Compound; Theory; Static ε_r; observed
santarosaite (CuB2O4); r2SCAN, with HSE06's ε∞; 5.9; static permittivity 5.3 (tetragonal, ceramic, 293 K, terahertz time domain spectroscopy)